First-principles data

[DFT-r2SCAN] NiIr in Pnma, orthorhombic: resistivity times mean free path along worst axis = 13.3 ×10⁻¹⁶ Ω m², spin polarisation of current = 4 %
[DFT-r2SCAN] SrSc4 in I4/mmm (remark: metallic, and in good metals electrons carry most of the heat): bulk over shear modulus = 1.70, longitudinal sound speed = 4.72 km/s, transverse sound speed = 2.71 km/s, mean sound speed = 3.01 km/s, Debye temperature = 289 K, minimum lattice thermal conductivity = 0.59 W/(m K)
[r2SCAN+rVV10] GdFe(CN)6·4H2O in Cmcm, orthorhombic: volume = 12.0 Å³ per atom [observed: volume = 12.37 Å³/atom (173 K, diffraction)]
[r2SCAN+rVV10] K2HgPt(CN)6·2H2O in P21/c: mean electron mass = 0.64 electron masses